We ran PBEsol+D3 on the LaAsTe(010) surface (Pnma) (thickness t = 6.2 Å) and found that its ionization potential is 3.93 eV.
We ran GGA-PBE on the (11-20) surface of BaCd2P2 (P-3m1) (8.9 Å film) and found that its ionization potential is 3.86 eV.
We ran PBE+U on the TaVO5(010) surface (P21/m) (thickness t = 9.3 Å) and found that its ionization potential is 6.08 eV.
When the (11-20) surface of InBSb2 (P3m1) (4.0 Å film) is calculated with DFT-LDA, the ionization potential is 4.96 eV.
We ran GGA-PBEsol on the wurtzite BP(10-10) surface (P63mc) (thickness t = 5.5 Å) and found that its ionization potential is 5.42 eV.
When a sheet of BiP2V3C6 is calculated with GGA-PBEsol (remark: doubtful), the ionization potential is 5.85 eV.
We ran HSE06 hybrid DFT on the Si(001) surface (Ia-3) (slab thickness 10.0 Å, H-passivated) and found that its ionization potential is 4.62 eV.
When a two-dimensional crystal of BiSbSeTe2 (P21/m) (2-layer slab) is calculated with r2SCAN+D3(BJ), the ionization potential is 5.14 eV.
In the lab, CdS (P63mc) shows an ionisation energy of 7.26 eV (photoemission). We ran GGA-PBEsol on the wurtzite CdS(11-20) surface (thickness t = 8.4 Å) and found that its ionization potential is 6.17 eV.
When a two-dimensional crystal of BaCa3Bi4S8F4 is calculated with r2SCAN meta-GGA (remark: doubtful), the ionization potential is 5.23 eV.
When ZnO (P63mc) is measured, the ionisation energy is 7.47 eV (valence band maximum relative to vacuum). We ran PBEsol+D3 on the B1 ZnO(001) surface (thickness t = 4.3 Å) and found that its ionization potential is 4.97 eV.
We ran HSE06@PBE on a two-dimensional crystal of CdPbSn2Cl8 and found that its ionization potential is 7.48 eV.
When the In2GaAs3(100) surface (I-4m2) (thickness t = 4.2 Å) is calculated with optB88-vdW, the ionization potential is 5.14 eV.
In the lab, GaN (P63mc) shows an ionisation energy of 7.5 eV (p-type; sum of electron affinity and band gap). We ran optB86b-vdW on the GaN(10-10) surface (thickness t = 8.3 Å) and found that its ionization potential is 5.87 eV.
When the zinc-blende BAs(110) surface (thickness t = 11.9 Å) is calculated with DFT-LDA, the ionization potential is 5.25 eV.
We ran PBEsol+D3(BJ) on the (010) surface of HgZn3S4 (Cm) (3.9 Å film) and found that its ionization potential is 6.10 eV.
We ran HSE06 hybrid DFT on the RuAs4(010) surface (P21/c) (thickness t = 10.2 Å) (remark: doubtful: the step to a band edge, which was taken from another method's bands, may not hold here) and found that its ionization potential is 5.28 eV.
When the Ge3Sn(110) surface (C2/m) (slab thickness 8.0 Å, H-passivated) is calculated with WC, the ionization potential is 4.65 eV.
We ran DFT-LDA on the Cu2GaAlO4(10-10) surface (P-3m1) (thickness t = 5.0 Å) and found that its ionization potential is 5.30 eV.
We ran DFT-LDA on a two-dimensional crystal of Mg2H2O3 (P-3m1) (3-layer slab) and found that its ionization potential is 3.86 eV.
When the Cs2HF(11-20) surface (R-3m) (thickness t = 8.8 Å) is calculated with PBEsol+D3(BJ), the ionization potential is 3.08 eV.
When the CdHgSSe(11-20) surface (R3m) (thickness t = 8.6 Å) is calculated with HSE06 hybrid DFT, the ionization potential is 6.23 eV.
We ran HSE06@PBE on a two-dimensional crystal of As4SO2Se3 (remark: doubtful) and found that its ionization potential is 5.61 eV.
When the α-LiFeO2-type LiInO2(100) surface (thickness t = 6.5 Å) is calculated with r2SCAN meta-GGA, the ionization potential is 5.59 eV.
We ran revPBE on a two-dimensional crystal of 2H-WTe2 (2-layer slab) and found that its ionization potential is 4.44 eV.
Measurements on SnO2 (rutile, P42/mnm) find an ionisation energy of 8.5 eV. We ran r2SCAN meta-GGA on the SnO2(0001) surface (P3121) (thickness t = 8.3 Å) and found that its ionization potential is 7.71 eV.
When the B2NP(11-20) surface (R3m) (thickness t = 7.2 Å) is calculated with rVV10, the ionization potential is 5.15 eV.
We ran HSE06@PBE on the wurtzite SiGe(10-10) surface (slab thickness 6.8 Å, H-passivated) and found that its ionization potential is 4.93 eV.
We ran DFT-LDA on a two-dimensional crystal of HfZr2Se6 (C2/m) (1 ML) and found that its ionization potential is 5.64 eV.
When the cubic KBH4(110) surface (F-43m) (thickness t = 4.7 Å) is calculated with r2SCAN meta-GGA, the ionization potential is 7.03 eV.
When a two-dimensional crystal of 24H-CdI2 (P3m1) (1 ML) is calculated with PBE+D3(BJ), the ionization potential is 6.28 eV.
When the (11-20) surface of GaAlBi2 (P3m1) (11.2 Å film) is calculated with GGA-PBE, the ionization potential is 4.35 eV.